At the HSE06 level, Sn2Ga2S5 [Pna21] shows a calculated least direct gap of 2.40 eV and a calculated band gap with spin-orbit coupling of 2.27 eV. When Sn2Ga2S5 (orthorhombic) is measured, the band gap is 2.02 eV.

According to HSE06, CdMg3O4 [P-43m] has a calculated least direct gap of 3.69 eV and a calculated band gap with spin-orbit coupling of 3.62 eV.

According to HSE06, AlGa3O6 [P-1] has a calculated least direct gap of 4.66 eV, a calculated band gap with spin-orbit coupling of 4.63 eV, a density of 5.42 g/cm³ and an energy above competing phases of 2 meV/atom. In the lab, Al0.5Ga1.5O3 (alloy, monoclinic beta, C2/m) shows a band gap of 5.15 eV (film, XPS energy loss onset).

According to HSE06, Sn5O10P2 [P-1] has a calculated least direct gap of 3.54 eV and a calculated band gap with spin-orbit coupling of 3.53 eV.

At the HSE06 level, lithium niobite [P63/mmc] shows a calculated least direct gap of 2.41 eV.

According to HSE06, SnZnK2Te4 [I-42m] has a calculated least direct gap of 1.65 eV and a calculated band gap with spin-orbit coupling of 1.20 eV.

At the HSE06 level, ZrGeO3 [R-3] shows a calculated least direct gap of 3.66 eV.

According to r2SCAN, CaBaGe [Pnma] has a calculated least direct gap of 0.47 eV.

At the HSE06 level, TiGa4O8 [C2/m] shows a calculated least direct gap of 4.32 eV, a calculated band gap with spin-orbit coupling of 4.31 eV, a density of 5.21 g/cm³ and an energy above competing phases of 2 meV/atom.

According to HSE06, GaMg2SbO6 [R3] has a calculated least direct gap of 4.61 eV.

According to HSE06, MgAl2SiN4 [Pmn21] has a calculated least direct gap of 5.81 eV, a density of 3.22 g/cm³ and an energy above competing phases of 4 meV/atom.

According to r2SCANh, GaCuTeS [Cc] has a calculated least direct gap of 1.60 eV, a calculated band gap with spin-orbit coupling of 1.56 eV, a density of 5.39 g/cm³ and an energy above competing phases of 41 meV/atom.

At the HSE06 level, BeZnSi2N4 [I-4] shows a calculated least direct gap of 4.93 eV.

At the HSE06 level, 6H-WFe2Ba3O9 shows a calculated least direct gap of 2.88 eV.

At the HSE06+D3 level, Ag2BeSnTe4 [I-42m] shows a calculated least direct gap of 0.40 eV, a calculated band gap with spin-orbit coupling of 0.14 eV, a density of 6.19 g/cm³ and an energy above competing phases of 82 meV/atom.

At the HSE06 level, Cu2SiO3 [Cmc21] shows a calculated least direct gap of 3.06 eV, a density of 4.44 g/cm³ and an energy above competing phases of 121 meV/atom.

At the HSE06 level, Th(NO3)2(OH)2·2H2O [C2/c] shows a calculated least direct gap of 5.81 eV, a density of 3.70 g/cm³ and an energy above competing phases of 14 meV/atom.

At the HSE06 level, BiCuOSe [P4/nmm] shows a calculated least direct gap of 1.24 eV.

At the HSE06 level, cesium zirconate [Cmcm] shows a calculated least direct gap of 5.42 eV and a calculated band gap with spin-orbit coupling of 5.41 eV.

At the HSE06 level, ZnBa3O4 [R-3c] shows a calculated least direct gap of 3.52 eV and a calculated band gap with spin-orbit coupling of 3.45 eV.

According to HSE06, LaTe2 [C2/m] has a calculated least direct gap of 1.82 eV.

At the r2SCANh level, PbTeSe3 [Pnma] shows a calculated least direct gap of 0.90 eV, a calculated band gap with spin-orbit coupling of 0.69 eV, a density of 6.59 g/cm³ and an energy above competing phases of 32 meV/atom.

At the HSE06 level, HfTe4 [P21/m] shows a calculated least direct gap of 0.76 eV, a density of 6.17 g/cm³ and an energy above competing phases of 15 meV/atom.

According to HSE06+D3, Bi2SrO4 [C2/m] has a calculated least direct gap of 3.83 eV, a calculated band gap with spin-orbit coupling of 3.58 eV, a density of 7.86 g/cm³ and an energy above competing phases of -21 meV/atom. As measured, Bi2SrO4 (C2/m) has a density of 7.392 g/cm³ (from XRD lattice parameters).

At the HSE06 level, TaYbSr2O6 [P21/c] shows a calculated least direct gap of 5.18 eV.

According to HSE06, Ba2Zr3MoF20 [P1] has a calculated least direct gap of 3.67 eV.

According to HSE06, Nb3YO9 [C2/c] has a calculated least direct gap of 5.42 eV.

According to HSE06, AlLi3SiO5 [Pna21] has a calculated least direct gap of 6.98 eV.

At the HSE06 level, SbSe [Cmce] shows a calculated least direct gap of 0.67 eV.

According to HSE06, tetragonal strontium tungstate has a calculated least direct gap of 6.05 eV and a calculated band gap with spin-orbit coupling of 6.01 eV.

According to HSE06, Ruddlesden-Popper Fe2Sr3O6 [I4/mmm] has a calculated least direct gap of 3.56 eV and a calculated band gap with spin-orbit coupling of 3.25 eV.

At the r2SCAN level, Au2SrO4 [I41/a] shows a calculated least direct gap of 1.98 eV.